{"compound": "orthorhombic AsFe4La2N2P", "space_group": "Amm2", "system": "spin polarization neglected", "method": "r2SCAN-L", "calculated band gap [eV]": 0.00}
{"compound": "orthorhombic BeSb2Si", "space_group": "Amm2", "method": "HSEsol", "volume per atom [Å³/atom]": 23.9}
{"compound": "hexagonal Al2Ta", "space_group": "P6422", "method": "OFR2", "remark": "doubtful: it includes the strain energy of another functional's geometry", "formation energy from the elements [eV per atom]": -0.06}
{"compound": "orthorhombic GeHgLi2S2Se2", "space_group": "Fmm2", "method": "BEEF-vdW", "remark": "doubtful", "hole effective mass (harmonic mean over directions) [m_e]": 0.591}
{"compound": "ZrTaGaC", "space_group": "P-3m1", "method": "r²SCAN", "volume per atom [Å³/atom]": 15.5}
{"compound": "HfSn2SSe5", "space_group": "P3m1", "system": "+1.5% uniaxial strain along [1-100], other dimensions held", "method": "HSE06+D3", "average nearest-neighbor distance ⟨dNN⟩ [Å]": 2.658, "shortest Se nearest-neighbour distance [Å]": 2.681, "longest Se–neighbour distance in the first coordination sphere [Å]": 2.706}
{"compound": "NiPtCu6", "space_group": "P4/mmm", "method": "EAM (force field)", "bulk modulus K [GPa]": 150}
{"compound": "Ca3SiO", "space_group": "Imma", "system": "+1% uniaxial strain along [100]", "method": "mBJ", "calculated band gap [eV]": 0.46, "experimental value": "unstrained Ca3SiO (Imma): band gap 0.87 eV (powder, diffuse reflectance)"}
{"compound": "trigonal K2NaO9Ta3", "space_group": "P-3m1", "system": "-2.4% biaxial strain in (0001), no Poisson relaxation", "method": "MACE-MPA-0 (machine-learned potential)", "strain energy per atom [meV per atom]": 20.31, "avg. in-plane stress (+ = tension) [GPa]": -10.97}
{"compound": "Pt3Ag7", "space_group": "C2/m", "system": "+1.5% biaxial strain in the (001) plane", "method": "PET-OMAD-S (machine-learned potential)", "strain energy per atom [meV per atom]": 3.890, "avg. in-plane stress (+ = tension) [GPa]": 2.600}
{"compound": "β-O", "space_group": "R-3m", "system": "-1% biaxial strain in the (0001) plane", "method": "rVV10", "remark": "doubtful: two programs disagree under rVV10", "volume per atom [Å³/atom]": 17.4}
{"compound": "hexagonal ordered Ta0.5Nb0.5Pd3", "space_group": "P-6m2", "system": "-1% isotropic strain within the (11-20) plane", "method": "HSEsol+SOC", "near-Fermi-level density of states (DOS, window half-width ≈ 0.2 eV) [states/eV per atom]": 0.385}
{"compound": "monoclinic Hf2PtSi2", "space_group": "C2/m", "system": "at the lattice parameters of Hf2NiSi2", "method": "PET-OMat-S (machine-learned potential)", "G_VRH [GPa]": 89.53, "Hill-averaged Young's modulus [GPa]": 238.2, "νH": 0.330, "longitudinal acoustic velocity (polycrystalline average) [km s⁻¹]": 5.230, "aggregate shear-wave velocity VS [km s⁻¹]": 2.632, "θD^el [K]": 351.4}
{"compound": "tetragonal yttrium platinum borocarbide", "space_group": "I4/mmm", "method": "PET-OMat-S (machine-learned potential)", "formation energy from the elements [eV per atom]": -0.66}
{"compound": "tialite (aluminum titanate)", "system": "-2.4% isotropic strain within the (001) plane", "method": "HSE06", "calculated smallest direct gap [eV]": 5.091}
{"compound": "cubic As6Cu4N12O", "space_group": "I-43m", "system": "P = 12 GPa", "method": "PBEsol", "near-Fermi-level density of states (DOS, window half-width ≈ 0.4 eV) [states/eV per atom]": 0.499, "degree of spin polarisation around EF [%]": -3.03, "maximum spin magnetic moment on a single atom [μ_B]": 0.058}